[HISS] Ga2BP3 (space group Cm, #8), (010)-oriented surface, 16.3 Å thick film: calculated band gap = 1.16 eV
[r2SCAN meta-GGA] W3MoSe2Te6 (space group P-6m2, #187), point defect V(Te)^{0} (site 1 of 3), 36-atom host supercell, chemical potentials taken from the elemental phases (remark: doubtful: it includes the strain energy of another functional's geometry): formation energy E_f = 2.37 eV
[r2SCAN meta-GGA] Sc3IrGa5 (space group P-62m, #189), (10-10)-oriented surface, 17.1 Å thick film: avg. NN distance rNN = 2.619 Å, film thickness (nucleus to nucleus) = 15.96 Å, shortest interatomic distance = 2.546 Å
[WC] L12 Ni3Fe: density of electronic states g(E) within roughly 0.4 eV on either side of the Fermi level = 0.871 states/eV per atom, spin polarization around the Fermi energy = -57.72 %, maximum atom-resolved spin moment = 2.840 Bohr magnetons [experiment: ordered moment 2.75 μB (for Fe, neutron diffraction)]
[optB86b-vdW] Pt5Al3 (space group Pbam, #55), point defect Au(Pt) (next to 5 Al and 7 Pt), 1 in every 20 substituted: density of electronic states g(E) within roughly 0.4 eV on either side of the Fermi level = 0.314 states/eV per atom
[DFT (PBEsol)] NaLiPo (space group P4/nmm, #129), point defect P(Po), 1 in every 8 substituted: substitutional energy = 1.89 eV
[optPBE-vdW] Zr6GaBi2 (space group P-62m, #189), (10-10)-oriented surface, 19.9 Å thick film (remark: doubtful: it includes the strain energy of another functional's geometry): γ_surf = 1.40 J m⁻²
[r2SCAN meta-GGA] LaRhNiSi2 (space group I-4m2), (100) surface, 4.1 Å film: density of electronic states g(E) within roughly 0.2 eV on either side of the Fermi level = 0.838 states/eV per atom
[DFT (PBEsol)] SrRuFeGe2 (space group I-4m2, #119): density of electronic states g(E) within roughly 0.4 eV on either side of the Fermi level = 0.746 states/eV per atom, spin polarization around the Fermi energy = -46.77 %, Hill-averaged shear modulus GH = 49.66 GPa, E_Hill = 126.0 GPa, single-crystal elastic constant C11 = 164.8 GPa, single-crystal elastic constant C12 = 56.15 GPa
[r2SCAN meta-GGA] Pt3Ag2 (space group P-3m1), Zn substituting for Pt (next to 3 Ag and 9 Pt), 1 in 21: density of electronic states g(E) within roughly 0.4 eV on either side of the Fermi level = 0.670 states/eV per atom
[MS1] Y3Co (space group Pnma), (100) surface, 10.3 Å film (remark: doubtful: it includes the strain energy of another functional's geometry): γ_surf = 1.15 J m⁻²
[r2SCAN meta-GGA] Ag3Cu2 (space group R-3m, #166): density of electronic states g(E) within roughly 0.2 eV on either side of the Fermi level = 0.266 states/eV per atom